Compound, Space group, Case, Theory, Average volume per atom [Å3/atom], measured
Ta4W2Ru3, #164, -, r2SCAN+SOC, 16.0, -
Mg4STe3, Pmn21, -, DFT-HSE06, 30.6, -
Sn4Ge3Si3, #160, -, DFT-r2SCAN, 26.6, -
MgZn3O4, #139, -, MACE-MPA-0 (machine-learned potential), 10.1, -
NiAs-type PtSn, #194, biaxially strained by +0.75% in the (0001) plane, revTPSS, 20.1, unstrained PtSn (P63/mmc): volume = 19.91 Å³/atom (diffraction)
ScZnAlO4, #160, uniaxial strain ε = +2.4% along [0001], DFT-r2SCAN, 10.9, -
Co3Al, #225, -, DFT-PBEsol, 11.0, -
Al5As4Sb, #82, -, DFT-r2SCAN, 24.1, -
HgCd5S2Te4, #156, -, SOGGA, 30.6, -
Mg5TiAl2, C222, -, MACE-MPA-0 (machine-learned potential), 19.9, -
Zr2CN, #156, -, DFT-r2SCAN, 12.6, -
SrZnO2, #62, under 8 GPa pressure, DFT (LDA), 11.9, SrZnO2 (Pnma) at ambient pressure: volume = 13.90 Å³/atom (diffraction)
Ti3TaSe6Te2, #10, -, rev-vdW-DF2, 23.6, -
CsMg2Cd2As3, #47, -, DFT-PBEsol, 26.6, -
ScAuSe2, #166, -, SCAN, 26.0, -
zinc-blende HgSe, -, -, DFT-r2SCAN, 29.7, volume = 28.15 Å³/atom (diffraction)